TiTa (P-6m2) (superlattice period 1 + 1) was studied in vdW-DF-C09, where its average volume per atom equals 17.4 A^3/atom.

Within hybrid DFT (HSE06), Cu2RbKC4 (P4/mmm) (superlattice period 1 + 1) is found to have an average volume per atom of 24.5 A^3/atom.

When SnSe2 (P-3m1) is measured, the volume is 25.64 Å³/atom (diffraction). Within rVV10, 1T-tin diselenide (remark: doubtful: it relaxed to a cell whose proportions differ from the given one's by over 8%) is found to have an average volume per atom of 27.0 A^3/atom.

Experimentally, LiTiS2 (P-3m1) has a volume of 16.03 Å³/atom (diffraction). Within HISS, 1T-lithium titanium disulfide is found to have an average volume per atom of 15.5 A^3/atom.

In the lab, ZnSrPF (P4/nmm) shows a volume of 18.31 Å³/atom (diffraction). ZnSrPF (P4/nmm) was studied in hybrid DFT (HSE06), where its average volume per atom equals 18.4 A^3/atom.

Within MEAM (force field), NiCo (P4/mmm) (superlattice period 3 + 3) is found to have an average volume per atom of 11.0 A^3/atom.

Within DFT (PBEsol), Ni2ZrSiGe (I4mm) (superlattice period 3 + 3) is found to have an average volume per atom of 13.9 A^3/atom.

Within hybrid DFT (HSE06), ordered BaMg0.75Cd0.25 (Im-3m) is found to have an average volume per atom of 41.3 A^3/atom.

Sn2In2AuSb (P2/c) (superlattice period 2 + 2) was studied in r²SCAN+D3(BJ)-ATM, where its average volume per atom equals 27.3 A^3/atom.

Experimentally, TiO2 (I41/amd) has a volume of 11.17 Å³/atom (diffraction). Within SCAN+rVV10, anatase TiO2 (I41/amd) is found to have an average volume per atom of 11.3 A^3/atom.

InAuPt2 (I4/mmm) was studied in DFT (PBEsol), where its average volume per atom equals 16.5 A^3/atom.

Within DFT (r2SCAN), CoRu2MgC (P4/mmm) is found to have an average volume per atom of 12.2 A^3/atom.

RuFeN4 (P2/m) (superlattice period 1 + 1) was studied in hybrid DFT (HSE06), where its average volume per atom equals 8.2 A^3/atom.

ZrCeSr2N4 (P2/c) (superlattice period 2 + 2) was studied in DFT (PBEsol), where its average volume per atom equals 15.5 A^3/atom.

In6AuAgLa2 (P4mm) (superlattice period 2 + 2) was studied in DFT (r2SCAN), where its average volume per atom equals 25.5 A^3/atom.

Ag2B (P63/mmc) was studied in DFT (PBEsol), where its average volume per atom equals 13.7 A^3/atom.